compound & symmetry & experiment & functional & volume [Å³ per atom] \\
\hline
CsNdS2 & P63/mmc & - & DFT (r2SCAN) & 31.4 \\
Mn2RuGe & I-4m2, no. 119 & - & DFT (r2SCAN) & 13.6 \\
Fe2Co2Ge & R-3m & - & DFT (r2SCAN) & 11.6 \\
ScHfRu2 & Fm-3m, no. 225 & - & DFT (r2SCAN) & 16.5 \\
Ba12CoRu3O28 & P1, no. 1 & - & DFT (r2SCAN) & 15.7 \\
RbSbSe2 & P-1, no. 2 & - & r2SCAN+rVV10 & 32.5 \\
BeGeN2 & Pna21, no. 33 & - & DFT (r2SCAN) & 9.2 \\
Ti8In8ON3 & R-3m, no. 166 & - & DFT (r2SCAN) & 16.4 \\
LaZnAl & C2/m, no. 12 & - & DFT (r2SCAN) & 23.1 \\
RbZn4P3 & P4/mmm & volume 20.74 Å³/atom (200 K, diffraction) & DFT (r2SCAN) & 20.6 \\
CaAg2 & Imma, no. 74 & volume 23.05 Å³/atom (diffraction) & DFT (r2SCAN) & 23.0 \\
BaMg2Sb2 & P-3m1, no. 164 & volume 31.92 Å³/atom (diffraction) & r2SCAN+rVV10 & 32.1 \\
Bi23Ge2AsO40 & P1, no. 1 & - & r2SCANh & 15.9 \\
ordered Mg0.75Cd0.25Se & Pmn21, no. 31 & - & r2SCAN+rVV10 & 26.6 \\
ordered LiTe0.5S1.5 & P21/c, no. 14 & - & DFT (r2SCAN) & 20.6 \\
ZnInON & Pca21, no. 29 & - & r2SCAN+rVV10 & 13.6 \\
Ag16Be7Ge8VS32 & C2, no. 5 & - & r2SCANh & 20.0 \\
ScZr2In & I4/mmm & - & DFT (r2SCAN) & 22.5 \\
Ag3SbS4 & Pmn21 & - & r2SCANh & 24.2 \\
AgCuHgSnSe4 & I-4, no. 82 & - & r2SCANh & 26.2 \\
Hg2Ru2O7 & Fd-3m & volume 12.06 Å³/atom (293 K, diffraction) & r2SCAN+rVV10 & 12.0 \\
Cd4BeS5 & I-4, no. 82 & - & r2SCAN+rVV10 & 22.4 \\
CuCd2AlTe4 & I-42m & - & r2SCAN+rVV10 & 30.6 \\
Th3Rh7Be2 & Cmmm, no. 65 & - & DFT (r2SCAN) & 16.9 \\